First-principles data

compound	symmetry	case	method	calculated bandgap energy [eV]	expt.
rhombohedral Ni3Sn2	R-3m	-	DFT-HSE06	0.00	-
orthorhombic Au3In2Sb	Cmcm	(010) surface plane, t_film = 7.4 Å	HSEsol	0.00	-
orthorhombic Mg8PdAu2	Immm	(001) surface plane, t_film = 18.7 Å	v2-sregTM	0.00	-
orthorhombic In2VO5	Cmcm	(001) surface plane, t_film = 10.3 Å	DFT-HSE06	2.45	-
orthorhombic NbAu2	Cmcm	(001) surface plane, t_film = 4.8 Å	DFT-HSE06	0.00	-
CoNiCu	P4mm	(110) surface, 3.5 Å film	PBEsol+DMFT	0.00	-
tetragonal FeIr2Rh	I4/mmm	(100) surface plane, t_film = 5.7 Å	DFT-HSE06	0.00	-
CoAg3Zn4	P4/mmm	(110) surface, 4.0 Å film	DFT-HSE06	0.00	-
rhombohedral Hf6NO	R-3	-	DFT-HSE06	0.00	-
half-Heusler YbPtSb	-	(110) surface plane, t_film = 11.5 Å	r2SCAN+SOC	0.00	-
monoclinic TiSn4Se10	C2/m	2D form, 2L	DFT-r2SCAN	0.35	-
tetragonal LaRh4In6	I-42m	(100) surface plane, t_film = 10.3 Å	DFT-HSE06	0.00	-
orthorhombic Cu2InSn	Pmmn	(001) surface plane, t_film = 7.1 Å	SOGGA	0.00	-
NbNiAs	Pnma	(001) surface, 3.6 Å film	DFT-HSE06	0.00	-
orthorhombic MgZn4Se4Te	Imm2	(010) surface plane, t_film = 6.1 Å	DFT-HSE06	2.42	-
monoclinic MgZn2	C2/c	(001) surface plane, t_film = 7.2 Å	DFT (LDA)	0.00	bulk MgZn2 (phase not stated): band gap = 0 eV (metallic, no gap)
rhombohedral InTe (indium monotelluride)	R-3m	2D form, 1L nanosheet	r2SCAN+D4+SOC	1.73	InTe (P63/mmc): band gap = 2.1 eV (film, 1 layer, scanning tunnelling spectroscopy)
La3Co3Bi	P63/m	(0001) surface, 4.2 Å film	PBEsol+DMFT	0.00	-
Zr4ZnGa	P4/mcc	(101) surface, 6.1 Å film	DFT-HSE06	0.00	-
tetragonal BaAl2Te4	P4/nbm	-	DFT-HSE06	2.33	-
orthorhombic CuGeO3	Pmma	-	HSE06+D3(BJ)	3.34	optical gap = 3.5 eV (roughly, at an unstated temperature, from the absorption edge)
monoclinic VTeSe4	C2/m	2D form, 1L nanosheet	PBEsol+DMFT	0.00	-
rhombohedral Cu3Al2Te6	R3	-	DFT-HSE06	0.00	-
orthorhombic CuAsSe2	Pnma	2D form, 2L	rVV10	0.00	-